{"formula": "Hf3ZrO2Te2", "sg": "P3m1", "xc": "MS-B86bl", "theoretical VBM–CBM gap [eV]": 0.00}
{"formula": "Cd5SSeTe3", "sg": "Cm", "case": "+1.5% (001) biaxial strain", "xc": "hybrid DFT (HSE06)", "theoretical VBM–CBM gap [eV]": 1.25}
{"formula": "4H-GeC", "sg": "P63mc", "case": "-3% uniaxial strain along [0001]", "xc": "GW (G0W0@PBEsol)", "theoretical VBM–CBM gap [eV]": 2.60}
{"formula": "SnBiO4", "sg": "I-4m2", "xc": "optB88-vdW", "theoretical VBM–CBM gap [eV]": 0.00}
{"formula": "SrHOBr", "sg": "P63mc", "xc": "ωB97X", "theoretical VBM–CBM gap [eV]": 10.14}
{"formula": "ordered InP0.5Sb0.5", "sg": "P-4m2", "case": "at 4.5 GPa", "xc": "r2SCAN+SOC", "theoretical VBM–CBM gap [eV]": 0.00}
{"formula": "TaTiSn2Se8", "sg": "C2/m", "xc": "hybrid DFT (HSE06)", "theoretical VBM–CBM gap [eV]": 0.00}
{"formula": "B5P2BiSb2", "sg": "R3m", "xc": "hybrid DFT (HSE06)", "theoretical VBM–CBM gap [eV]": 0.55}
{"formula": "Mg2Cd3SeTe4", "sg": "Cm", "xc": "DFT (r2SCAN)", "theoretical VBM–CBM gap [eV]": 1.67}
{"formula": "In2Ga2Sn3", "sg": "P-1", "xc": "hybrid DFT (HSE06)", "theoretical VBM–CBM gap [eV]": 0.00}
{"formula": "Pb4MgS2Se3", "sg": "R-3m", "xc": "HSE12s+SOC", "theoretical VBM–CBM gap [eV]": 0.31}
{"formula": "chalcopyrite-type zinc germanium phosphide", "case": "-0.5% (110) biaxial strain", "expt.": "unstrained ZnGeP2 (I-42d): band gap = 2.2 eV", "xc": "GAM", "theoretical VBM–CBM gap [eV]": 1.60}
{"formula": "Ta3V2CN4", "sg": "P3m1", "xc": "BEEF-vdW", "theoretical VBM–CBM gap [eV]": 0.00}
{"formula": "V2MoSe4Te2", "sg": "P-6m2", "xc": "vdW-DF-cx", "theoretical VBM–CBM gap [eV]": 0.00}
{"formula": "A15 Nb3Pt", "expt.": "band gap = 0 eV (A15, a metal, no gap)", "xc": "HISS", "theoretical VBM–CBM gap [eV]": 0.00}
{"formula": "GaAl3N4", "sg": "R3m", "expt.": "GaAl3N4 (alloy, P63mc): band gap = 5.2 eV (film, doped, 295 K, photoluminescence)", "xc": "DD-r2SCANH", "theoretical VBM–CBM gap [eV]": 4.96}
{"formula": "Zr12Cu3Ni", "sg": "I4/mmm", "xc": "HSE12s", "theoretical VBM–CBM gap [eV]": 0.00}
{"formula": "MgNi2O3", "sg": "Cmmm", "case": "fixed MgCu2O3 cell", "xc": "hybrid DFT (HSE06)", "remark": "doubtful: the run may have ended in a false, metastable or unconverged electronic or spin state", "theoretical VBM–CBM gap [eV]": 1.08}
{"formula": "Li2CdSiTe4", "sg": "I-42m", "case": "under uniaxial strain of -0.75% in the [001] direction", "xc": "hybrid DFT (HSE06)", "theoretical VBM–CBM gap [eV]": 2.11}
{"formula": "Li2TeCl6", "sg": "P-31c", "xc": "HSE12", "theoretical VBM–CBM gap [eV]": 4.01}
{"formula": "Pt2Al", "sg": "Pnma", "case": "+0.5% biaxial strain in the (100) plane", "xc": "DFT (PBEsol)", "theoretical VBM–CBM gap [eV]": 0.00}
{"formula": "Hf4CN3", "sg": "Cmmm", "case": "on the lattice of Ti4CN3", "xc": "hybrid DFT (HSE06)", "theoretical VBM–CBM gap [eV]": 0.00}
{"formula": "lanthanum aluminum germanide", "sg": "P-6m2", "expt.": "LaAlGe (body-centred tetragonal, LaPtSi type, I41md): band gap = 0 eV (metallic, no gap)", "xc": "WC", "theoretical VBM–CBM gap [eV]": 0.00}
{"formula": "Zn2Si2P3Bi", "sg": "C2", "xc": "TASK", "theoretical VBM–CBM gap [eV]": 1.35}